DFT results

Compound; Space group; Case; Method; Remark; Result; lab value
MoReTe₄; -; nanosheet, +1.6% uniaxial strain along a shortest lattice vector; LDA; -; mean density of states in a window of roughly ±0.2 eV centred on E_F 0.369 states/eV per atom; -
Ba2ZrTiO6; P4/mmm; -; HSEsol; -; calculated bandgap 3.1 eV; Ba2ZrTiO6 (alloy, Pm-3m): band gap = 3.3 eV (diffuse reflectance)
BaPtAs; P213; -; PBEsol; -; formation energy per atom -1.0 eV/atom; -
MoWO5; I4mm; -; PBE; -; volume per atom 18 Å3/atom; -
PbHgTe2; R3m; -; revPBE+D3(BJ); doubtful: it includes the strain energy of another functional's geometry; formation energy per atom 0.0 eV/atom; -
ReO3-type WO₃; -; +1% uniaxial strain along [001]; PBE; -; lowest optical phonon frequency at Γ (imaginary shown as negative) -350.4 cm^-1; -
GeBiSbTe₄; -; nanosheet, +1% biaxial strain in its plane; WC; -; calculated direct band gap 0.549 eV; -
Ti₂VCN₂; #164; -1.6% uniaxial strain along [0001]; PBE; doubtful; calculated bandgap 0.0 eV; -
PbV2O6; Pnma; -; PBEsol; -; d_max from O to its first coordination shell 2.043 Å; -
Mn₂FeNi₃; #47; -; PBE; -; "mean density of states in a window of roughly ±0.2 eV centred on E_F 1.195 states/eV per atom; spin polarization near E_F 37.75 %; maximum atom-resolved spin moment 2.357 Bohr magnetons"; -
Pd₄V₂Si₃; #38; -; PBE; -; volume per atom 14 Å3/atom; -
KYHf₂O₆; #123; -; r2SCAN; doubtful; hole effective mass (harmonic mean over directions) 1.299 m₀; -
BaBi₂Cr₂O₇; #5; -; PBE+U; -; net spin moment 0.0 μ_B/atom; -
TiSSe; -; nanosheet; PBE; -; density of states at the Fermi energy 0.277 states/eV per atom; -
InB₄As₅; #160; -; SevenNet-l3i5 (machine-learned potential); doubtful: it relaxed to a cell whose proportions differ from the given one's by over 8%; "elastic stiffness constant C44 27.25 GPa; Poisson's ratio (Hill) 0.318; longitudinal wave velocity of the polycrystalline aggregate 4.928 km/s; polycrystalline transverse sound velocity 2.548 km/s; Debye characteristic temperature from elastic data 337.5 K"; -
clinocervantite (SbO₂); -; +1.5% uniaxial strain along [100]; PBEsol; -; "strain energy 1.958 meV atom⁻¹; σ_uniaxial (tensile > 0) 3.223 GPa"; -
NaSn3; Pm-3m; -; r2SCAN; -; formation energy per atom -0.1 eV/atom; -
Pb₂SSe; #123; at 3 GPa; HSEsol; -; calculated bandgap 0.5 eV; PbS0.5Se0.5 (alloy, Fm-3m) at ambient pressure: band gap = 0.33 eV (300 K)
Zn₅SSe₄; #160; +1% biaxial strain in the (0001) plane, other dimensions held; PBEsol; -; "⟨d_NN⟩ 2.415 Å; shortest S nearest-neighbour distance 2.329 Å; d_max from S to its first coordination shell 2.396 Å"; -
InGa₂As₃; #44; -; PBEsol; without LO-TO splitting; highest phonon wavenumber at q = 0 (without LO–TO splitting) 259 cm^-1; -
TiHfO4; F-43m; +0.5% biaxial strain in the (001) plane; PBEsol; -; volume per atom 27 Å3/atom; -
Cu2O; Pn-3m; +3% uniaxial strain along [111], other dimensions held; PBEsol; -; "⟨d_NN⟩ 1.858 Å; shortest O nearest-neighbour distance 1.858 Å; d_max from O to its first coordination shell 1.862 Å"; -
rutile-type TaO₂; -; -; r2SCAN; doubtful; volume per atom 12 Å3/atom; TaO2 (I41/a): volume = 11.31 Å³/atom (diffraction)
purple plague (AuAl₂); -; -1.5% uniaxial strain along [001]; EAM (force field); -; volume per atom 20 Å3/atom; unstrained AuAl2 (Fm-3m): volume = 18.00 Å³/atom (diffraction)
IrNi5Cu2Al8; Cmmm; +2% biaxial strain in the (001) plane, other dimensions held; SevenNet-l3i5 (machine-learned potential); -; "strain energy 10.48 meV atom⁻¹; average in-plane stress (σ_xx + σ_yy)/2 (tensile > 0) 6.348 GPa"; -
NaCrSe₂; #166; -; PBE; -; lowest optical phonon frequency at Γ (imaginary shown as negative) 117.9 cm^-1; -
HfZr₃O₈; #3; -; PBE; -; "lowest optical phonon frequency at Γ (imaginary shown as negative) 117.7 cm^-1; ⟨ε_∞⟩ 4.974; n_∞ (orientational average) 2.230"; -
Mn₃Ir₂Al₃; #187; -1% uniaxial strain along [0001]; PBE; -; "mean density of states in a window of roughly ±0.2 eV centred on E_F 0.577 states/eV per atom; spin polarization near E_F -28.22 %; maximum atom-resolved spin moment 3.250 Bohr magnetons; strain energy 1.020 meV atom⁻¹; σ_uniaxial (tensile > 0) -2.681 GPa"; -
CuCl₂; -; nanosheet, -1.5% uniaxial strain in its plane, at right angles to a shortest lattice vector; PBE; doubtful; lattice parameter a 3.285 Å; -
ScNi₅; #191; -; LDA; -; "mean density of states in a window of roughly ±0.2 eV centred on E_F 1.005 states/eV per atom; spin polarization near E_F -32.48 %; maximum atom-resolved spin moment 0.368 Bohr magnetons"; -
W2C; P-31m; +3% biaxial strain in the (0001) plane, other dimensions held; r2SCAN; -; "mean density of states in a window of roughly ±0.2 eV centred on E_F 0.604 states/eV per atom; strain energy 49.91 meV atom⁻¹; average in-plane stress (σ_xx + σ_yy)/2 (tensile > 0) 19.76 GPa"; -
SnSi₃; #160; -; r2SCAN; -; volume per atom 23 Å3/atom; -